Ga4PN2Sb (I-42m, No. 121) by PET-OMAD-S (machine-learned potential) => lowest optical phonon at the zone centre (negative if imaginary) 94.79 cm⁻¹
NbS2Cl2, sheet by DFT (r2SCAN) => calculated band gap 2.0 eV
Mn2SiTeO7 (Cm), -1.6% biaxial strain in the (001) plane by PET-OMat-S (machine-learned potential) => energy relative to the unstrained cell 3.482 meV/atom, mean in-plane stress, positive in tension -2.919 GPa
InGa3N4 (P3m1, No. 156) by DFT (r2SCAN) => mean electron effective mass 0.14 electron masses
YSc2In2N5 (R3m, No. 160) by PET-OMAD-S (machine-learned potential) => shear modulus (Hill average) 101.4 GPa, Young's modulus (Hill average) 255.5 GPa, elastic constant C11 340.5 GPa, elastic constant C12 110.8 GPa, elastic constant C13 90.42 GPa, elastic constant C33 335.4 GPa
TiMoS2Se2 (P3m1, No. 156) by r²SCAN+rVV10 (remark: doubtful) => density of states within about 0.2 eV of the Fermi level 0.156 states/eV per atom
ε-iron monosilicide, at 8 GPa by AM05 (remark: doubtful: the gap is so narrow that the bands may be crossed or inverted) => calculated smallest direct gap 0.144 eV [experiment: FeSi (cubic FeSi (B20), P213) at ambient pressure: smallest direct gap 0.07 eV (single crystal, 7 K, spectroscopic ellipsometry)]
Na9Ga4 (Cmcm) by PET-OMat-S (machine-learned potential) => formation energy 0.0 eV per atom
W2Mo3 (C2/m, No. 12) by DFT-PBE => density of states within about 0.2 eV of the Fermi level 0.576 states/eV per atom
Fe4SbAs (P4mm), -3.6% biaxial strain in the (110) plane by DFT-PBEsol => strain normal to the (110) plane 5.340 %
Sn5ZnO6 (Pmm2, No. 25), uniaxial [010] strain of -1% by GLLB-SC => hole mass (harmonic mean over directions) 0.800 m_e
MnRh (Pm-3m, No. 221) by LAK => net magnetic moment 2.1 μB per atom
V2RuB2 (P4/mnc, No. 128) by DFT-PBE => formation energy -0.6 eV per atom
α-magnesium dihydride by PBE0+D3(BJ) => calculated band gap 5.5 eV
Nb2S2SeTe (P3m1, No. 156), fixed Mo2S2SeTe cell by PBE+D3(BJ) => density of states within about 0.2 eV of the Fermi level 1.094 states/eV per atom
ScTaNb2Mn2 (Imm2, No. 44) by DFT-PBEsol => volume 16 Å³ per atom
Zn4SbB3O10 (Cm) by DFT-PBE => mean electron effective mass 0.93 electron masses
InGa2P3 (Cmc21, No. 36) by DFT-PBEsol => volume 22 Å³ per atom
HfO2 (P42/nmc), -3% biaxial strain in the (001) plane, other dimensions held by DFT-PBE => calculated band gap 4.7 eV [experiment: unstrained HfO2 (phase not stated): band gap 5.8 eV (approximate value)]
YAlSe3 (P63/mmc, No. 194) by revTPSS (remark: doubtful: it includes the strain energy of another functional's geometry) => formation energy -1.3 eV per atom
Y2InN3 (Immm, No. 71) by HSE06@PBE => calculated band gap 2.4 eV
rutile tin(IV) oxide (P42/mnm, No. 136) by DFT (r2SCAN) => lowest optical phonon at the zone centre (negative if imaginary) 117.8 cm⁻¹
TiRuO4 (Cmmm), +1.2% shear strain between [001] and [010] by CHGNet 0.3.0 (machine-learned potential) => energy relative to the unstrained cell -0.076 meV/atom, shear stress 0.222 GPa
WVO4 (Cmmm, No. 65), uniaxial [010] strain of +1% by DFT-PBE => net magnetic moment 0.4 μB per atom
Pb4NF4Cl (Cm) by PET-MAD-S 1.6 (machine-learned potential) (remark: doubtful: it includes the strain energy of another functional's geometry) => formation energy -1.6 eV per atom
Lu2Pb2O7 (C2/m, No. 12) by DFT-PBEsol (remark: doubtful) => hole mass (harmonic mean over directions) 3.414 m_e
LaGdO3 (P3m1), -2% biaxial strain in the (0001) plane by MACE-MPA-0 (machine-learned potential) => volume 15 Å³ per atom
NaBiZr2O6 (Fm-3m, No. 225) by AM05 => volume 14 Å³ per atom
Hf2ZrNbSi4 (Pmm2) by DFT-PBEsol => density of states within about 0.2 eV of the Fermi level 0.452 states/eV per atom
AgCu2Sn (Fm-3m, No. 225), +1.5% isotropic strain within the (111) plane by PBE+D3(BJ) => density of states within about 0.2 eV of the Fermi level 0.233 states/eV per atom, mean Fermi velocity 11.33 10⁵ m/s
Mg2ZrSiO6 (R3, No. 146) by DFT-PBE (remark: doubtful) => hole mass (harmonic mean over directions) 2.577 m_e
In3Al2GaSe4Te2, freestanding sheet, uniaxial strain εxx = +0.75%, x ∥ shortest lattice vector by PBE+D4 => ionization potential 5.6 eV